Simulation summary

PbGe2SSeTe [I4mm]
functional: DFT (PBEsol)
harmonic mean of the directional hole effective masses: 0.084 m_0

BaPtPb3 [I4mm]
functional: MACE-MPA-0 (machine-learned potential)
arithmetic mean of the Voigt and Reuss shear moduli: 11.81 GPa
E_VRH: 32.22 GPa
elastic modulus C11: 57.42 GPa
elastic modulus C12: 29.39 GPa
elastic modulus C13: 32.60 GPa
elastic modulus C33: 52.05 GPa

ordered CdS0.75Se0.25 [Cm]
functional: DFT (PBEsol)
remark: doubtful
static dielectric constant κ: 10

ZrCo4Sn [F-43m]
functional: MACE-MPA-0 (machine-learned potential)
compression modulus: 165 GPa

YSc2GaN4 [Pmm2]
functional: DFT (PBEsol)
remark: without LO-TO splitting
highest-frequency Γ mode without LO–TO splitting: 625 cm^-1

ZrVCSi [P-3m1]
functional: DFT (PBEsol)
ΔHf: -0.7 eV atom⁻¹

Zr2TaSiC4 [P3m1], under biaxial strain of +3% in the (11-20) plane
functional: MACE-MPA-0 (machine-learned potential)
mean atomic volume: 15 Å³/atom

La2FeAlO6 [I4/m], +3% (001) biaxial strain, out-of-plane dimension fixed
functional: DFT (PBEsol)
remark: not the ground state; without LO-TO splitting
highest-frequency Γ mode without LO–TO splitting: 665 cm^-1

SrCuIn2Ge [I4mm]
functional: DFT (PBEsol)
remark: without LO-TO splitting
highest-frequency Γ mode without LO–TO splitting: 229 cm^-1

pyrochlore Sc2Si2O7, under an applied pressure of 2 GPa
functional: rigid-ion Morse (force field)
lowest q = 0 optical phonon frequency ν_opt (minus sign if imaginary): -74.62 cm^-1

ordered TiSi0.5Ge0.5 [Cmmm]
functional: LDA (VWN)
remark: doubtful
mean Fermi velocity ⟨vF⟩: 3.151 10⁵ m/s

hexagonal Gd2O3 [P-3m1], -1.2% biaxial strain in the (10-10) plane
functional: HSE06 hybrid DFT
mean atomic volume: 14 Å³/atom
experimental value: unstrained Gd2O3 (Ia-3): volume = 15.80 Å³/atom (293 K, diffraction)